Formula; Space group; System; Theory; Remark; Volume [Å³ per atom]; measured
Mo3 Se8 Ti1; No. 187; -; GFN1-xTB (tight binding); doubtful: it relaxed to a cell whose proportions differ from the given one's by over 8%; 20.1; -
Al1 As3 In2; No. 156; -; PBEsol; -; 26.3; -
In1 Mg1; No. 123; under biaxial strain of -1% in the (110) plane; PET-OMat-S (machine-learned potential); doubtful: it relaxed to a cell whose proportions differ from the given one's by over 8%; 23.3; unstrained In1 Mg1 (P4/mmm): volume 23.03 Å³/atom (diffraction)
Au1 In3 Sn1; No. 8; under biaxial strain of +1.2% in the (001) plane; PET-MAD-S 1.6 (machine-learned potential); -; 24.8; -
O6 Sc2 Sn1 Sr1; No. 155; -; MACE-MPA-0 (machine-learned potential); -; 13.4; -
Ge7 Sn3; No. 44; -; GFN1-xTB (tight binding); -; 26.5; -
Cd1 Pb1 Te2; No. 115; -; PBEsol; -; 40.2; -
Au1 Fe1 Ni1 Pt1; No. 47; -; PET-OMat-S (machine-learned potential); -; 14.2; -